| formula | space group | case | observed | functional | remark | result |
|---|---|---|---|---|---|---|
| Na6Te5O | #157 | - | - | MACE-MPA-0 (machine-learned potential) | - | GH 5.59 GPa; E_Hill 15.33 GPa; Poisson's ratio νH in the Hill approximation 0.370; longitudinal sound velocity vl (polycrystalline) 2.798 km/s; transverse sound velocity vt of the polycrystalline aggregate 1.271 km/s; Debye temperature ΘD from the average sound velocity 134.9 K |
| WMoTiSi3 | #38 | - | - | TPSS | doubtful: it includes the strain energy of another functional's geometry | enthalpy of formation -0.35 eV per atom |
| 2H-silver aluminium oxide | - | (0001) in-plane biaxial strain of +1% | - | DFT (PBEsol) | doubtful | mh* (harmonic average over directions) 2.259 m₀ |
| GeSi7 | #215 | - | - | AM05+SOC | doubtful: it includes the strain energy of another functional's geometry | enthalpy of formation 0.01 eV per atom |
| Ni (nickel) | - | (111) in-plane biaxial strain of -0.75% | unstrained Ni (Fm-3m): volume = 10.94 Å³/atom (diffraction) | MEAM (force field) | - | cell volume per atom 10.8 Å3/atom |
| Al2TeSe | #160 | - | - | DFT (LDA) | - | calculated minimum vertical band gap 1.089 eV |
| cubic calcium difluoride | - | at 2.5 GPa | CaF2 (Fm-3m) at ambient pressure: volume = 13.50 Å³/atom (100 K, diffraction) | PET-MAD-S 1.6+D3(BJ) (machine-learned potential) | - | cell volume per atom 13.0 Å3/atom |
| stannite-type copper cadmium tin selenide | - | - | - | PET-OMAD-S (machine-learned potential) | without LO-TO splitting | maximum zone-center phonon frequency (no LO-TO splitting) 222 1/cm |
| Pb3CdTe4 | #166 | - | - | LAK | - | conduction-band effective mass 0.15 m₀ |
| Al8Te3Se2S3 | #99 | - | - | SevenNet-0 (machine-learned potential) | doubtful: it relaxed to a cell whose proportions differ from the given one's by over 8% | cell volume per atom 26.2 Å3/atom |
| AuScCl4 | #12 | - | - | PBE+D3(BJ) | - | enthalpy of formation -1.40 eV per atom |
| GeSSe | P3m1 | - | - | DFT (r2SCAN) | doubtful: the gap is so narrow that the bands may be inverted | conduction-band effective mass 0.28 m₀ |
| Ga3PAs2 | #156 | - | - | HSE03 | - | calculated minimum vertical band gap 1.548 eV |
| BaSnS3 | P63/mmc | - | - | PET-OMAD-S (machine-learned potential) | - | lowest Γ-point phonon frequency excluding acoustic modes (imaginary reported as negative) -38.56 1/cm |
| Ru4CoPtNi2 | #123 | - | - | vdW-DF | - | net spin moment 0.28 μB/atom |
| TiSn2S6 | - | nanosheet, biaxial strain ε∥ = +2.25% | - | TPSS | - | ionization energy 6.68 eV |
| Mg2CdZnO4 | #99 | - | - | DFT (PBEsol) | - | cell volume per atom 10.5 Å3/atom |
| CoPt | #194 | collinear AFM, moments changing sign from one (0001) plane to the next | CoPt (P4/mmm): volume = 13.34 Å³/atom (diffraction) | DFT (PBEsol) | - | cell volume per atom 13.0 Å3/atom |
| SnGe3O8 | #12 | uniaxially strained by -0.5% along [001] | - | rigid-ion Morse (force field) | - | elastic strain energy 0.243 meV/atom; σ (uniaxial, tension positive) -1.516 GPa |
| InGaP2 | #156 | uniaxially strained by -0.8% along [0001] | - | PET-OMat-S+D3(BJ) (machine-learned potential) | - | elastic strain energy 0.588 meV/atom; σ (uniaxial, tension positive) -1.067 GPa |
| Lu8Te | #189 | uniaxially strained by -2% along [11-20] | - | r2SCAN+SOC | - | D(E) averaged from about 0.2 eV below to about 0.2 eV above EF 0.837 states/eV per atom |
| WMoSi4 | #3 | (010) in-plane biaxial strain of +1.6% | - | WC | - | calculated electronic band gap 0.00 eV |
| MoSn3S8 | Pm | - | - | hybrid DFT (HSE06) | - | calculated electronic band gap 0.00 eV |
| h-ScN | P63/mmc | - | ScN (Fm-3m): Debye temperature = 721 K | PET-OMat-S+D3(BJ) (machine-learned potential) | - | GH 74.82 GPa; E_Hill 194.9 GPa; Poisson's ratio νH in the Hill approximation 0.303; longitudinal sound velocity vl (polycrystalline) 8.473 km/s; transverse sound velocity vt of the polycrystalline aggregate 4.506 km/s; Debye temperature ΘD from the average sound velocity 632.9 K |
| Cd4HgSe5 | #156 | (0001) in-plane biaxial strain of +2.4% | - | Stillinger-Weber (force field) | - | cell volume per atom 28.7 Å3/atom |
| ZrSe | #194 | - | - | DFT (PBE) | without LO-TO splitting | maximum zone-center phonon frequency (no LO-TO splitting) 213 1/cm |
| 2H-SnS2 | P-3m1 | +2.25% shear strain between [11-20] and [0001] | - | PBE+D3(BJ) | - | elastic strain energy 0.397 meV/atom; tangential stress 0.248 GPa |
| SnSiO4 | #4 | uniaxially strained by +0.75% along [001] | - | MACE-MPA-0 (machine-learned potential) | - | elastic strain energy 0.113 meV/atom; σ (uniaxial, tension positive) 0.265 GPa |
| NbSnS2Se2 | #8 | - | - | r2SCAN+D3(BJ) | - | minimum first-shell distance around Se 2.608 Å; maximum first-shell Se–neighbour separation r_max 2.782 Å |
| HfTiSi2 | #11 | uniaxially strained by -1% along [010] | - | BLYP | - | calculated electronic band gap 0.00 eV |
| TaAl | Cmmm | - | TaAl (phase not stated): formation enthalpy = -19.2 kcal/mol (298 K) | WC | doubtful: it includes the strain energy of another functional's geometry | enthalpy of formation -0.22 eV per atom |
| ScTaO4 (scandium orthotantalate) | #14 | - | - | DFT (PBEsol) | - | conduction-band effective mass 0.65 m₀ |